Computed values

Ag12Sn3Sb (space group Pmm2) was studied in PET-OMat-S (machine-learned potential), where its average volume per atom equals 19.6 Å^3/atom.
orthorhombic Al3Ni2Pt (space group Fmm2) ([100] axis strained uniaxially by -2.4%) was studied in PBEsol, where its N(E) within ~0.2 eV of EF equals 0.404 states/eV per atom, its strain-induced change in total energy equals 5.678 meV per atom and its uniaxial stress (tension positive) equals -5.593 GPa.
Within PBE, cubic Cu8Pd12V3P6 (space group Fm-3m) is found to have a unit-cell parameter a of 11.90 angstrom.
Within r2SCAN, tetragonal Mg2RbAsSe (space group I-4m2) is found to have a lowest optical phonon frequency at Γ (imaginary shown as negative) of 35.41 1/cm.
LuScSi2O7 (space group C2) (+1.6% biaxial strain in the (010) plane) was studied in PBE, where its hole conductivity effective mass (directional harmonic mean) equals 2.208 m_0, its strain-induced change in total energy equals 5.025 meV per atom and its half-trace of the in-plane stress tensor (compression negative) equals 4.079 GPa.
Within PBEsol, BaSrRuO4 (space group I4mm) (-4.5% biaxial strain in the (001) plane, other dimensions held) is found to have a calculated band gap of 0.00 eV.
trigonal ordered Mg0.5Cd0.25Zn0.25O (space group P3m1) (under biaxial strain of -1% in the (11-20) plane) was studied in PBEsol, where its strain along the (11-20) plane normal equals 1.182 %.
rhombohedral In2NSb (space group R3m) (+1.5% [11-20] uniaxial strain, lateral dimensions fixed) was studied in PBEsol, where its N(E) within ~0.2 eV of EF equals 0.349 states/eV per atom, its strain-induced change in total energy equals 0.999 meV per atom and its uniaxial stress (tension positive) equals 1.101 GPa.
Within PBE, tetragonal W2B (space group I4/mcm) is found to have an average volume per atom of 12.4 Å^3/atom. As measured, W2B (I4/mcm) has a volume of 12.26 Å³/atom (diffraction).
NaLiTe2 (space group P63/mmc) was studied in PBEsol, where its formation energy per atom equals -0.65 eV atom⁻¹.
Within PBE, monoclinic AlGaS3 (space group Cc) is found to have a me* of 0.39 m_0.
rhombohedral NbKO3 (space group R3m) was studied in PBE, where its unit-cell parameter a equals 5.735 angstrom, its c-axis length equals 7.060 angstrom, its theoretical density equals 4.459 g/cc, its nearest-neighbor distance averaged over all atoms equals 2.071 angstrom, its minimum first-shell coordination distance d_min of O equals 1.893 angstrom and its longest O–X distance (X = first-shell neighbor) equals 1.893 angstrom. In the lab, NbKO3 (perovskite type) shows a density of 4.62 g/cm³ (X-ray cell volume).
Within PBE, MnP-type FeP (space group Pnma) is found to have an average volume per atom of 11.4 Å^3/atom. In the lab, it shows a volume of 11.80 Å³/atom (diffraction).
Within r2SCAN, monoclinic Fe2BaO4 (space group Cm) is found to have a largest atomic spin magnetic moment of 3.880 μB. Measurements on Fe2BaO4 (gamma, stuffed tridymite, orthorhombic Cmc2_1, Cmc21) find an ordered moment of 3.74 μB (for Fe, 300 K, neutron powder diffraction).
Within SevenNet-l3i5 (machine-learned potential), monoclinic ordered Ge0.1Si0.9 (space group Cm) (under 3 GPa pressure) is found to have an average volume per atom of 20.1 Å^3/atom.
Within LDA, In2GaP3 (space group Cm) (-1% biaxial strain in the (001) plane) is found to have an average volume per atom of 22.7 Å^3/atom.
Within HSE06@PBE, rhombohedral ordered In0.5GaAl0.5O3 (space group R3) (biaxially strained by +1% in the (0001) plane, cell otherwise fixed) is found to have a calculated lowest direct band-gap energy E_dir of 3.895 eV.
Within SCAN, rhombohedral MoRu (space group R-3m) is found to have a N(E) within ~0.2 eV of EF of 0.950 states/eV per atom.
Within PET-OMAD-S (machine-learned potential), beta-tin Ge (space group I41/amd) is found to have a lowest optical phonon frequency at Γ (imaginary shown as negative) of 75.85 1/cm.
In2GaAlO6 (space group R3) (+2% uniaxial strain along [0001]) was studied in SevenNet-l3i5 (machine-learned potential), where its strain-induced change in total energy equals 2.679 meV per atom and its uniaxial stress (tension positive) equals 3.901 GPa.
Within PET-OMAD-S (machine-learned potential), monoclinic ordered Sn0.25Ge0.75Se (space group C2/m) is found to have a G_Hill of 28.80 GPa, an isotropic Young's modulus in the Voigt–Reuss–Hill (VRH) scheme of 73.18 GPa, a Hill-averaged Poisson ratio of 0.270, a polycrystalline P-wave velocity of 3.911 km s⁻¹, an isotropic aggregate VS of 2.194 km s⁻¹ and an elastic Debye temperature θD of 257.0 K.
Within SevenNet-0+D3(BJ) (machine-learned potential), anatase TiO2 is found to have a formation energy per atom of -3.10 eV atom⁻¹. In experiments on TiO2 (I41/amd), the formation enthalpy is -939.7 kJ/mol (anatase, 298 K).
Within B3PW91, α-WO3 (space group P4/nmm) is found to have a calculated lowest direct band-gap energy E_dir of 1.940 eV. Experimentally, WO3 (P21/c) has a smallest direct gap of 3.5 eV (direct optical gap, photoelectrochemical).
Within PET-OMat-S+D3(BJ) (machine-learned potential), cinnabar HgTe (under biaxial strain of +1% in the (0001) plane) is found to have an average volume per atom of 30.7 Å^3/atom. In experiments on unstrained HgTe (F-43m), the volume is 33.85 Å³/atom (diffraction).
Within WC, hexagonal Sn6Mn6Hf (space group P6/mmm) (under biaxial strain of +0.75% in the (0001) plane) is found to have a magnetization M of 1.04 μB per atom.
A sheet of WSe2 was studied in PBEsol, where its IP equals 5.14 eV.
Within PET-MAD-S 1.6 (machine-learned potential), cuprite Cu2O ([111] axis strained uniaxially by +3%) (remark: without LO-TO splitting) is found to have a top zone-centre optical mode of 666 1/cm. In experiments on unstrained Cu2O (cuprite, Pn-3m), the highest zone-centre phonon is 605 cm⁻¹ (single crystal, infrared reflectance with Kramers-Kronig transformation).
wurtzite CdSe (space group P63mc) ([0001] axis strained uniaxially by -3%) was studied in bond-order (force field), where its average volume per atom equals 27.3 Å^3/atom. As measured, unstrained CdSe (P63mc) has a volume of 28.05 Å³/atom (diffraction).
rhombohedral ordered CdS0.5Se0.5 (space group R-3m) (under 2 GPa pressure) was studied in WC (remark: doubtful), where its N(E) within ~0.2 eV of EF equals 0.129 states/eV per atom.
trigonal ordered Ga0.5Al0.5Se0.5S0.5 (space group P3m1) was studied in MACE-MPA-0+D3(BJ) (machine-learned potential), where its G_Hill equals 22.24 GPa, its isotropic Young's modulus in the Voigt–Reuss–Hill (VRH) scheme equals 54.61 GPa, its C11 equals 101.6 GPa, its C12 equals 32.96 GPa, its C13 equals 11.80 GPa and its C33 equals 34.55 GPa.
Within GFN1-xTB (tight binding), orthorhombic AlGa5P3As3 (space group Pmm2) (+2% [001] uniaxial strain, lateral dimensions fixed) is found to have a strain-induced change in total energy of 2.668 meV per atom and a uniaxial stress (tension positive) of 1.843 GPa.
Within PBE+D3(BJ), TaHfSe4 (space group P-6m2) is found to have an average volume per atom of 22.7 Å^3/atom.